hexagonal K2OsO4 (potassium osmium oxide) (space group P-62m) | DFT-HSE06 | calculated least direct gap 2.55 eV | density 4.82 g/cm³
cubic NiO (nickel oxide) (space group Fm-3m) | r2SCAN linear response | magnon bandwidth by linear response 183 meV | Curie-Weiss temperature by linear response -499 K | magnon speed by linear response 61.8 km/s; vs experimental value: highest magnon energy = 117 meV (roughly, at 78 K, by inelastic neutron scattering, on a crystal with four domains), Curie-Weiss temperature = -1310 K
Ca(O2)2 (space group C2/m) | DFT-r2SCAN (remark: the magnetic order is undecided) | largest atomic moment 0.34 μB | magnetisation 0.36 T | size of the spin polarisation at Fermi level 100 % | lead of parallel spins over the best other order 3 meV per magnetic atom
orthorhombic PN2H (space group P212121) | r2SCAN, of the electrons alone, at long wavelengths | refractive index 1.879 | birefringence 0.109
cubic K3CdTl12 intermetallic (space group Fm-3) | r2SCAN+rVV10 | formation energy -0.03 eV/atom
orthorhombic Fe3CoB2 (iron cobalt boride) (space group Pma2) | DFT-r2SCAN | largest atomic moment 2.49 μB | magnetisation 1.82 T | size of the spin polarisation at Fermi level 60 % | lead of parallel spins over the best other order 94 meV per magnetic atom
MgHfF6 (space group P312) | r2SCAN0 | calculated least direct gap 11.48 eV | density 5.08 g/cm³ | energy above competing phases 24 meV/atom
cubic Ba2LaNbO6 (barium lanthanum niobium oxide) (space group Fm-3m) | DFT-r2SCAN | density 6.08 g/cm³ | energy above competing phases 26 meV/atom | cohesive energy 6.42 eV/atom
orthorhombic Cr2TaO6 (chromium tantalum oxide) (space group Pbcn) | r2SCAN+U+rVV10 | density 6.89 g/cm³ | energy above competing phases 34 meV/atom | states at Fermi level 0.21 per eV per atom
tetragonal NaMn2F5 (sodium manganese fluoride) (space group P-42m) | DFT-r2SCAN | density 3.53 g/cm³ | energy above competing phases 298 meV/atom | cohesive energy 4.11 eV/atom
monoclinic NSe2Br3 (space group C2) | r2SCAN+D4 | net magnetic moment 0.00 μB/atom
orthorhombic Y3FeCrN5 (yttrium iron chromium nitride) (space group Imm2) | DFT-r2SCAN | formation energy -1.28 eV/atom